Computed values

Task: estimate the PBEsol result for ordered In0.2Al0.8P0.5Sb0.2As0.3 in Cm, no. 8.
Answer: volume 24.1 Å³/atom

Task: estimate the PBEsol result for WMo2 in Cmcm, no. 63.
Answer: volume 15.4 Å³/atom

Q: What does PET-OMat-S (machine-learned potential) give for orthorhombic NiGe in Pnma?
A: The volume is 13.6 Å³/atom.
When it is measured, the volume is 13.40 Å³/atom (diffraction).

Q: What does PET-OMAD-S (machine-learned potential) give for Zn3Ag5 in Amm2?
A: The volume is 15.6 Å³/atom.

Task: estimate the r2SCAN result for ordered Mg2Si0.5Ge0.5 in P4/mmm, no. 123.
Answer: volume 21.4 Å³/atom

Task: estimate the PBE result for hcp lanthanum metal.
Answer: volume 37.7 Å³/atom
When La (Fm-3m) is measured, the volume is 37.30 Å³/atom (diffraction).

Task: estimate the MACE-MPA-0 (machine-learned potential) result for FeSi2 in Fm-3m.
Answer: volume 13.1 Å³/atom
Experiment gives FeSi2 (P4/mmm) a volume of 12.88 Å³/atom (diffraction).

Task: estimate the Stillinger-Weber (force field) result for ordered HgSe0.75S0.25 in P-43m, no. 215.
Answer: volume 27.4 Å³/atom